First-principles data

Si3Ge2Sn (#156), (11-20)-oriented surface, H-terminated 6.0 Å slab by PET-OMAD-S (machine-learned potential) => surface energy referenced to the bulk and molecular H2 0.195 J m⁻²
cobalt aluminide (#166), (10-10)-oriented surface, 6.3 Å thick by LDA => theoretical energy gap 0.00 eV; vs measured: bulk CoAl (Pm-3m): band gap = 0 eV (metallic, no gap)
TiVSi4 (#22), (110)-oriented surface, 4.0 Å thick by LDA => surface energy σ 2.21 J m⁻²
Sc3InN4 (C2/m) by PBEsol => E_form -1.73 eV atom⁻¹
MnP-type nickel monosilicide (#62), (100)-oriented surface, 12.7 Å thick by PBEsol => D(EF) 0.431 states/eV per atom
ZIS (#227), V_In^{0}, supercell size: 28 atoms by LDA => largest single-site spin moment (m_max) 0.094 Bohr magnetons
Zn3SSeTe (Cm) by PET-MAD-S 1.6+D3(BJ) (machine-learned potential) => E_form -0.80 eV atom⁻¹
Sr3P4 (#43) by r²SCAN => E_form -1.14 eV atom⁻¹
pyrite-type platinum diantimonide, V_Sb^{0}, 24-atom supercell, Sb-rich conditions by PET-MAD-S 1.6 (machine-learned potential) => defect formation energy 2.55 eV
tin monoxide (#31), Cl_O, on 1 of 16 sublattice sites by r²SCAN+D3(BJ) (remark: doubtful) => net spin magnetization integrated over the cell 0.999 Bohr magnetons
InSbSTe2 (R3m) by PBE+D3(BJ) (remark: without LO-TO splitting) => highest-frequency Γ mode without LO–TO splitting 213 cm⁻¹
TiIn3O6 (#146) by PBE (remark: doubtful) => density of electronic states g(E) within roughly 0.4 eV on either side of the Fermi level 0.285 states/eV per atom, spin polarization near the Fermi level 35.77 %
monoclinic ZrO2 (P21/c), (001) surface, 5.2 Å film by PBEsol => surface energy σ 1.32 J m⁻²; vs measured: ZrO2 (monoclinic, P21/c): mean surface energy = 2.9 J/m² (surface enthalpy, hydrated surface, averaged over facets, calorimetry on nanoparticles)
ThPt2Si2 (#71), biaxially strained by -1.2% in the (100) plane by LDA => density of electronic states g(E) within roughly 0.4 eV on either side of the Fermi level 0.517 states/eV per atom
HfO2 (P42/nmc), (100) surface, 19.5 Å film by PBE => theoretical smallest direct gap 3.928 eV; vs measured: bulk HfO2 (monoclinic, P21/c): smallest direct gap = 5.61 eV (powder, 300 K, diffuse reflectance)
lead hafnate (#62) by MACE-MPA-0 (machine-learned potential) (remark: doubtful) => volume 14.2 Å³ per atom; vs measured: PbHfO3 (Pbam): volume = 14.10 Å³/atom (100 K, diffraction)